Calculated properties

At the DFT-PBEsol level, BaCa8AsP5 [#1] shows a static dielectric constant of 17.

According to GW (G0W0@HSE06), ordered Ga0.75Al0.25Sb0.25As0.75 [#25] has a theoretical smallest direct gap of 1.421 eV.

According to SOGGA, AlNbO4 [#109] has a hole mass (harmonic mean over directions) of 1.753 m_e and an energy relative to the C2/m structure of 58.20 meV/atom.

According to r2SCAN+SOC, Cs2AgAs [#63] has a formation energy of -0.5 eV per atom.

At the DFT (LDA) level, ordered Si0.25Ge0.75S [#8] shows a volume of 22 Å³ per atom.

According to DFT (LDA), Li4Ba3SrP4 [C2/m] has a longitudinal speed of sound in a polycrystal of 4.909 km/s, a transverse speed of sound in a polycrystal of 2.977 km/s and an elastic Debye temperature of 342.5 K.

At the DFT (r2SCAN) level, α-AgGaO2 [R-3m] shows a theoretical band gap of 1.1 eV. Experiment gives it a band gap of 2.5 eV (3-layer polytype, powder, diffuse reflectance).

At the MS1 level, Ca4TeO3 [#221] shows a volume of 20 Å³ per atom.

According to GFN1-xTB (tight binding), ordered In0.2Al0.8P0.2As0.8 [#160] (uniaxial strain ∥ [0001]: +0.75%) has a volume of 23 Å³ per atom.

According to SevenNet-l3i5 (machine-learned potential), MgCaZn3Te5 [#44] has a lowest optical phonon at the zone centre (negative if imaginary) of 30.28 cm⁻¹.

At the DFT-PBEsol level, La2NiCu3 [#25] shows an electron-phonon coupling constant λ of 0.547 and an electrons' mean free path at 300 K of 4.287 nm.

At the WC level, ordered Mg0.125Hg0.875S0.125Se0.875 [#156] (remark: doubtful: it includes the strain energy of another functional's geometry) shows a formation energy of -0.4 eV per atom.

At the DFT (LDA) level, Cs2PbSb2 [#72] shows a volume of 45 Å³ per atom.

According to DFT (r2SCAN), zinc-blende BP [#216] (+4.5% [001]/[110] shear strain) (remark: without LO-TO splitting) has a highest zone-center phonon of 847 cm⁻¹. In the lab, unstrained BP (zinc blende, F-43m) shows a highest zone-centre phonon of 794 cm⁻¹ (300 K, Raman scattering).

According to DFT-PBEsol, Ti2WCu6 [#191] has a theoretical band gap of 0.0 eV.

According to PET-OMAD-S (machine-learned potential), Ca3Ga2O6 [#139] (P = 6 GPa) has a volume of 12 Å³ per atom.

According to hybrid DFT (HSE06), Cs2B2ZrO6 [#166] has a volume of 17 Å³ per atom.

At the DFT (r2SCAN) level, MgTe [#136] (P = 1 GPa) shows a mean electronic relative permittivity of 4.776, a long-wavelength refractive index (mean over directions) of 2.185 and a birefringence (extraordinary less ordinary index) of 0.001.

According to DFT (r2SCAN), ordered TaW0.5Mo0.5C2 [#156] has a formation energy of -0.2 eV per atom.

At the HISS+SOC level, La2Y3Ta2O12 [C2/m] (remark: doubtful: it includes the strain energy of another functional's geometry) shows an energy of mixing from La5Ta2O12 and Y5Ta2O12 in the C2/m structure of 27.33 meV/atom.

According to DFT (r2SCAN), Zr2AgZn [P4/mmm] has a density of states within about 0.2 eV of the Fermi level of 0.913 states/eV per atom and a mean Fermi velocity of 3.548 10⁵ m/s.

At the DFT-PBEsol level, AuAg4In3 [#187] shows a volume of 20 Å³ per atom.

According to DFT-PBEsol, TiPt2Ga [#194] has a bulk modulus of 202 GPa.

At the DFT (LDA) level, GaAl3N3P [#38] shows a volume of 12 Å³ per atom.

At the PET-OMat-S (machine-learned potential) level, KIrSe2 [#160] (remark: without LO-TO splitting) shows a highest zone-center phonon of 210 cm⁻¹.

At the evGW@r2SCAN level, SrCaBr4 [Cmmm] (on the lattice of SrCaCl4) shows a theoretical band gap of 8.2 eV.

According to HISS, AgCd2GaO4 [Pmn21] has an electron effective mass of 0.28 electron masses.

At the optB88-vdW level, Ta3Rh [#223] shows a volume of 17 Å³ per atom.

At the vdW-DF-cx level, PbGeSi [#12] (at the lattice parameters of SnGeSi) shows a density of states within about 0.2 eV of the Fermi level of 0.105 states/eV per atom.

According to DFT-PBEsol, PdPt4Ag4 [#139] has a volume of 16 Å³ per atom.

At the DFT (r2SCAN) level, YAlO3 [#155] shows a formation energy of -3.4 eV per atom. Experiment gives YAlO3 (perovskite, Pnma) a formation enthalpy of -1813.4 kJ/mol (298 K).

At the DFT-PBEsol level, Ga2AlN3 [#156] (P = 10 GPa) (remark: without LO-TO splitting) shows a highest zone-center phonon of 791 cm⁻¹.